crystal; symmetry; system; functional; remark; result; experiment
InPd₂Sc₂; P4₂/mnm, No. 136; (101) surface plane; DFT-r2SCAN; -; work function 3.85 eV; -
ZrMn6GaSi5; P-6m2; -; DFT-r2SCAN; -; "density 6.08 g/cm³; energy above competing phases 61 meV/atom; cohesive energy 4.32 eV/atom; states at Fermi level 0.21 per eV per atom"; -
Pb4SeS3; R-3m; -; r²SCAN+rVV10; -; "density 7.75 g/cm³; energy above competing phases 4 meV/atom; cohesive energy 3.71 eV/atom"; -
B1 yttrium bismuthide; -; -; r²SCAN+rVV10; -; volume 31.1 Å³ per atom; -
CdAg₂SiSeS₃; Cm, No. 8; (001) surface plane; DFT-r2SCAN; may be polar; surface energy 0.96 J/m²; -
Ag3GeTe4; I-42m; -; r²SCAN+rVV10; -; "shear modulus 10 GPa; Young's modulus 27 GPa"; -
ZnV2O6; C2/m; -; DFT-HSE06; -; "calculated least direct gap 4.15 eV; density 3.75 g/cm³; energy above competing phases 18 meV/atom"; "smallest direct gap 2.6 eV (powder, diffuse reflectance); ZnV2O6 (C2): density 4.38 g/cm³ (single crystal, X-ray density)"
Zr₃NaTe₆; P3̄1m, No. 162; -; optB86b-vdW; -; "density 5.63 g/cm³; energy above competing phases 6 meV/atom; states at Fermi level 0.40 per eV per atom"; -